Computed values

ordered ZnS0.5Te0.5 in P-4m2, #115
functional: PET-OMat-S (machine-learned potential)
formation energy: -0.59 eV/atom

Li2AgSb in F-43m, #216
functional: DFT-PBEsol
formation energy: -0.47 eV/atom

HfMoV2O8 in C222, #21, SL with (m, n) = (1, 1)
functional: DFT-PBEsol
magnetic moment: 0.32 μB/atom

half-Heusler MnCoSb in F-43m
functional: optB86b-vdW
density of states within about 0.4 eV of the Fermi level: 0.641 states/eV per atom
spin polarisation near the Fermi level: 68.58 %
largest spin moment on one atom: 3.154 μB

Cd2Hg2S3Se in Pmm2, #25, SL with (m, n) = (2, 2)
functional: Stillinger-Weber (force field)
shear modulus (Hill average): 29.98 GPa
Young's modulus (Hill average): 77.34 GPa

NbWAlC in P63mc, #186
functional: PET-OMAD-S (machine-learned potential)
elastic constant C44: 140.2 GPa
Poisson's ratio (Hill average): 0.246
longitudinal speed of sound in a polycrystal: 5.794 km/s
transverse speed of sound in a polycrystal: 3.364 km/s
elastic Debye temperature: 464.5 K

Mg3Sb2P4 in P-43m, #215
functional: PET-OMAD-S (machine-learned potential)
bulk modulus: 53 GPa

SnS2, atomically thin sheet, bilayer, 180° twist, S on top of Sn
functional: PBE+D3(BJ)
ionization potential: 6.73 eV

GaS, sheet
functional: HSE06+D3(BJ)
theoretical smallest direct gap: 3.716 eV

ordered Zn0.5Cd0.5O in P-4m2, #115
functional: SevenNet-0 (machine-learned potential)
formation energy: -1.23 eV/atom

Al3Au in I4/mmm, #139
functional: DFT-PBE
theoretical band gap: 0.00 eV

SnSb2Se2Te2, atomically thin sheet
functional: PBEsol+D3(BJ)
remark: doubtful
electron affinity: 3.84 eV

FeCoPtNi in R3m, #160
functional: DFT-r2SCAN
magnetic moment: 1.49 μB/atom
experiment: Fe0.25Co0.25Ni0.25Pt0.25 (alloy, Fm-3m): saturation moment per atom = 1.456 μB (50 K, isothermal magnetization curve)

FeMnB2 in Pmn21, #31
functional: PET-OMat-S (machine-learned potential)
shear modulus (Hill average): 154.2 GPa
Young's modulus (Hill average): 381.9 GPa
highest zone-centre vibration of the computed cell: 749.8 cm⁻¹
Poisson's ratio (Hill average): 0.238
longitudinal speed of sound in a polycrystal: 8.175 km/s
transverse speed of sound in a polycrystal: 4.793 km/s

InGaSSe, sheet, two layers, turned 180°, S over Ga
functional: PET-MAD-S 1.6+D3(BJ) (machine-learned potential)
binding energy of the two layers: 0.299 J/m²

BiSbTe3, atomically thin sheet, bilayer, parallel stacking, Te over Te
functional: HSE06@PBE
remark: doubtful
ionization potential: 5.09 eV

MnCdAsI in P3m1
functional: DFT (LDA)
density of states within about 0.4 eV of the Fermi level: 0.554 states/eV per atom
spin polarisation near the Fermi level: -24.25 %
largest spin moment on one atom: 3.825 μB

InGa2AlO6 in R3, #146
functional: DFT (LDA)
formation energy: -2.45 eV/atom

Hf2N in P42/mnm, #136
functional: DFT-PBE
lattice constant a: 5.343 Å
lattice constant c: 3.254 Å
density: 13.26 g/cm³
mean distance to the nearest neighbour: 2.232 Å
mean distance from N to its 6 nearest neighbours: 2.240 Å

CdAg in P-6m2, #187, SL with (m, n) = (1, 1)
functional: DFT-PBE
volume: 19.6 Å³/atom
experiment: CdAg (Pm-3m): volume = 18.46 Å³/atom (diffraction)

Ge4S2TeSe in Pm, 2 + 2 superlattice
functional: rVV10
mean distance from Te to its 3 nearest neighbours: 2.799 Å
mean distance from Se to its 3 nearest neighbours: 2.633 Å

TlPbI3 in Cmcm, #63
functional: MS2
theoretical band gap: 2.32 eV
experiment: band gap = 2.17 eV (single crystal, UV-vis-IR absorption spectroscopy)

In2Ga2P2SbAs in Pmm2, #25, SL with (m, n) = (1, 1)
functional: MACE-MPA-0 (machine-learned potential)
bulk modulus: 58 GPa

Ag in Fm-3m, #225
functional: DFT-PBE
density of states within about 0.4 eV of the Fermi level: 0.272 states/eV per atom
Drude plasma energy (mean over directions): 8.988 eV
resistivity times mean free path, ρλ (mean over directions): 8.667 10⁻¹⁶ Ω m²
experiment: plasma energy = 9.1 eV (Drude model parameter)